Computed values

Ca₂DyTaO₆ in P2₁/c, No. 14 by r²SCANh (remark: without LO-TO splitting) → highest phonon wavenumber at q = 0 (without LO–TO splitting) 804 cm⁻¹
TbAl₄ in Imma, No. 74 by Meep, on r²SCAN → extinction ratio of the wire grid at 193 nm 9.6 dB, wire-grid polarizer transmittance at 193 nm 29 %
NeP₂ in P3̄m1, No. 164 by r²SCAN+D4 → E_form 0.0 eV atom⁻¹
HfZrSb (110) surface in P4/nmm, No. 129 by r2SCAN → workfunction 3.6 eV
HfSnO₃ in R3̄, No. 148 by derived from AMSET without the carriers' screening of phonons (r²SCAN's bands fitted to HSE06's, with spin-orbit coupling), and from the phonons' Boltzmann equation (r²SCAN+rVV10) → peak p-type ZT at 900 K with the lattice thermal conductivity scaled from 300 K 0.050
EuY2O4 in Fd-3m by r2SCAN → incompressibility 119 GPa
C14 WBe₂ by r2SCAN → magnetic moment per atom 0.0 μB per atom
CaB₂O₄-I by r²SCAN0 → E_form -3.0 eV atom⁻¹; vs observed: formation enthalpy -2077 kJ/mol (298 K)
Y5CuTe4 in C2/m by r²SCAN+rVV10 → G-modulus 35 GPa, E 89 GPa
BaAu₃Zn₂ in P6/mmm, No. 191 by r2SCAN → calculated VBM–CBM gap 0.0 eV
Mn₁₃Fe₂ in P1̄, No. 2 by r2SCAN → E_form 0.0 eV atom⁻¹
CuHg₂AlS₄ in I4̄, No. 82 by HSEsol → cell volume per atom 21 Å³ per atom
Y6TeO12 in R-3 by HSE06 → E_form -3.2 eV atom⁻¹
Zr₂NiSi (112̄) surface in P2₁/m, No. 11, treated as non-magnetic by r2SCAN → workfunction 4.1 eV
monoclinic ZnWO₄ by TASK → calculated difference between the minimum direct gap and the fundamental gap with the TASK functional 0.06 eV
Ca₂IrO₃ in Immm, No. 71 by r2SCAN → G-modulus 63 GPa, E 162 GPa
Ti₂Si (201) surface in I4/mcm, No. 140 by PBEsol → surface energy per unit area 2.5 J/m^2
Mn₃Co₄Ga in I4/mmm, No. 139, j: 0.62, double counting: fixed, bands: r2scan, kelvin: 600 by r²SCAN+DMFT at 600 K with J = 0.62 eV and a fixed double counting, paramagnetic, with an assumed rate for phonons → ρ (paramagnetic, DMFT, T = 600 K) 135 μΩ-cm, thermopower S (DMFT, PM phase, 600 K) -1 μV/K
Y₄Se₇ in P4̄2m, No. 111 by r²SCAN+rVV10 → E_form -2.0 eV atom⁻¹
CdInPSe in R3m, No. 160 by HSE06 → calculated minimum direct band gap 1.30 eV
CBr₃F in Pnma, No. 62 by HSE06+D3 → HSE06 maximum zone-center phonon frequency without the non-analytical term correction 1107 cm⁻¹, fraction of the total IR intensity in the strongest line (HSE06) 34 %, band strength A of the most intense infrared absorption with the HSE06 hybrid functional 377 km/mol per formula unit, total IR intensity per unit volume (HSE06) 8.54 km/mol per Å³, wavenumber of the most intense infrared band calculated with HSE06 731 cm⁻¹
Na2Ca2Ta3O10 in I4/mmm by r2SCAN → cell volume per atom 13 Å³ per atom; vs observed: volume 12.73 Å³/atom (diffraction)
Mg3HgSe4 in P-43m by r²SCAN's bands fitted to HSE06's (with spin-orbit coupling) → input bandgap (HSE06+SOC) 2.20 eV
Ca₂PtIn₈ in P4/mmm, No. 123 by r2SCAN → E_form -0.5 eV atom⁻¹
Suzuki-type Li6MgBr8 in Fm-3m by Boltzmann equation in r²SCAN → mean relative phonon linewidth at 300 K (BTE, r2SCAN) 24.69 %
B20 MnGe (100) surface by r2SCAN → surface energy per unit area 1.0 J/m^2
AuSb (101̄1) surface in P6₃/mmc, No. 194 by r2SCAN → workfunction 4.7 eV
CuHg2GaS4 in I-4 by Boltzmann equation in the hybrid HSE06 → relative coherence contribution to the lattice thermal conductivity at 300 K (BTE, HSE06) 7.00 %, ratio of largest to smallest principal lattice thermal conductivity at 300 K from the phonon Boltzmann equation at the HSE06 level 1.13, smallest principal value of the HSE06 BTE lattice thermal conductivity tensor at 300 K 1.32 W/m-K, mean relative phonon linewidth at 300 K (BTE, HSE06) 3.60 %, directionally averaged HSE06 κ_L at 300 K 1.43 W/m-K
LiBaSb in P63/mmc by Boltzmann equation in r²SCAN → ratio of κ_L in the most conductive direction to that in the least conductive at 300 K (Boltzmann transport, r²SCAN) 1.17, r2SCAN BTE phonon thermal conductivity κ_ph in the direction of poorest heat conduction at 300 K 3.16 W/m-K, mode-averaged phonon linewidth normalized by frequency at 300 K with the r2SCAN meta-GGA 0.8 %, κ_l,avg (300 K, phonon BTE, r2SCAN) 3.52 W/m-K
AgCd₂GaS₄ in Pmn2₁, No. 31 by HSE06 → calculated minimum direct band gap 2.22 eV; vs observed: band gap 2.28 eV (single crystal, 297 K, optical absorption edge)
Au2Ta4O11 in Cc by r2SCAN → incompressibility 156 GPa
BiZr₄Te₃ in Pmmn, No. 59 by r2SCAN → incompressibility 39 GPa